First-principles data

InSn3 [No. 225] by GGA-PBEsol -> lattice constant a 7.498 Å, density 7.420 g/cm³, mean distance to the nearest neighbour 3.247 Å
PdS2 [No. 61], -1.6% (001) biaxial strain by PBE+D3(BJ) -> lattice constant a 5.422 Å, lattice constant b 5.487 Å, lattice constant c 7.360 Å, density 5.174 g/cm³, mean distance to the nearest neighbour 2.158 Å, shortest distance from Pd to its first shell of neighbours 2.313 Å [experiment: PdS2 (Pbca): a = 5.46, b = 5.541, c = 7.531 Å (powder, on the paper's own axes); unstrained PdS2 (orthorhombic, Pbca): density = 4.71 g/cm³]
ScInGa2O6 [No. 146], at 12 gigapascals by GGA-PBEsol -> lattice constant a 5.148 Å, lattice constant c 13.35 Å, density 6.425 g/cm³, mean distance to the nearest neighbour 1.938 Å, shortest distance from O to its first shell of neighbours 1.908 Å, longest distance from O to its first shell of neighbours 2.239 Å
GdIr4Cu2Zn6 [No. 71] by PBE+U -> lattice constant a 5.567 Å, lattice constant b 8.494 Å, lattice constant c 8.625 Å